Computed values

Within r2SCAN, rhombohedral RbKPb2O3 (R32) is found to have a computed minimum direct band gap of 2.17 eV.

Within r²SCAN+rVV10, tetragonal CsScI4 (I-4) is found to have a computed minimum direct band gap of 3.32 eV.

Within HSE06, trigonal Sr3ZnSb2O9 (P-3m1) is found to have a computed minimum direct band gap of 2.67 eV.

Within HSE06, trigonal InTe (P-3m1) is found to have a computed minimum direct band gap of 0.78 eV. As measured, InTe (tetragonal TlSe-type, I4/mcm) has a band gap of 0.4 eV (77 K, scanning tunnelling spectroscopy).

Within HSE06, trigonal LiNb3O8 (P31m) is found to have a computed minimum direct band gap of 4.70 eV and a theoretical density of 5.16 g/cm³. In the lab, LiNb3O8 (P21/c) shows a band gap of 3.71 eV (powder, diffuse reflectance).

orthorhombic RbSm2CuS4 (Cmcm) was studied in HSE06 (remark: 4f levels left out), where its computed minimum direct band gap equals 1.94 eV.

Sr2AsCl (R-3m) was studied in HSE06, where its computed minimum direct band gap equals 2.05 eV.

Within r2SCAN, rhombohedral Rb4MgI6 (R-3c) is found to have a computed minimum direct band gap of 4.09 eV.

tetragonal Rb2PtI6 (I4/m) was studied in HSE06, where its computed minimum direct band gap equals 1.47 eV. Measurements on Rb2PtI6 (Fm-3m) find a band gap of 1.33 eV (powder).

Zn(IO3)2 (P21) was studied in HSE06, where its computed minimum direct band gap equals 4.79 eV.

monoclinic CaZrNI3 (P2_1/c) was studied in HSE06, where its computed minimum direct band gap equals 2.33 eV and its computed energy gap including spin-orbit interaction equals 2.13 eV.

Within HSE06, Ra2CaCl6 (P-62m) is found to have a computed minimum direct band gap of 5.44 eV.

cubic Cs2SnBr6 was studied in HSE06, where its computed minimum direct band gap equals 2.36 eV.

Within r2SCAN, tetragonal Tl2HgBr4 (P4/mmm) is found to have a computed minimum direct band gap of 2.58 eV.

Within HSE06, SnWO4 (P213) is found to have a computed minimum direct band gap of 4.62 eV. In the lab, SnWO4 (P213) shows an optical gap of 2.91 eV (β, powder, microcubes).

Within HSE06, Rb2LuInF6 (Fm-3m) is found to have a computed minimum direct band gap of 4.38 eV.

hexagonal CuZn4AsTe3 (P6_3mc) was studied in HSE06+D3, where its computed minimum direct band gap equals 1.30 eV and its theoretical density equals 6.00 g/cm³.

Within HSE06, orthorhombic BeIBr (Pmm2) is found to have a computed minimum direct band gap of 3.84 eV.

Within HSE06, SrCd2Sb2 (P-3m1) is found to have a computed minimum direct band gap of 0.67 eV.

Within HSE06, Pb2ZrTiO6 (P4mm) is found to have a computed minimum direct band gap of 3.76 eV, a theoretical density of 7.84 g/cm³ and an energy above the convex hull of competing phases of 46 meV atom⁻¹.

orthorhombic BeICl (Pna2_1) was studied in HSE06, where its computed minimum direct band gap equals 5.94 eV.

Within HSE06, Cs2LiInCl6 (Fm-3m) is found to have a computed minimum direct band gap of 4.33 eV.

Within r2SCAN, Cs2CaSiO4 (I-4) is found to have a computed minimum direct band gap of 4.50 eV.

Within HSE06, monoclinic Pt(CN)2 (Cm) is found to have a computed minimum direct band gap of 4.32 eV and a computed energy gap including spin-orbit interaction of 3.89 eV.

CaGa2S4 (Cccm) was studied in HSE06, where its computed minimum direct band gap equals 3.91 eV. Experiment gives CaGa2S4 (orthorhombic, Fddd) a band gap of 4.2 eV.

trigonal SrMg2F6 (P-31m) was studied in HSE06, where its computed minimum direct band gap equals 9.48 eV.

Within HSE06, monoclinic Pr2CoScO6 (P2_1/c) (remark: 4f levels left out) is found to have a computed minimum direct band gap of 4.41 eV.

cubic LaAcAl2O6 (Fm-3m) was studied in HSE06, where its computed minimum direct band gap equals 5.18 eV and its computed energy gap including spin-orbit interaction equals 5.04 eV.

Tl2ZnI4 (I-42m) was studied in HSE06, where its computed minimum direct band gap equals 2.01 eV.

Within r2SCAN, orthorhombic SnF2 (Ama2) is found to have a computed minimum direct band gap of 4.45 eV.

Within HSE06, orthorhombic AgAuS (Pbcm) is found to have a computed minimum direct band gap of 1.30 eV.

monoclinic CsNbB2O6 (Cm) was studied in HSE06, where its computed minimum direct band gap equals 5.31 eV.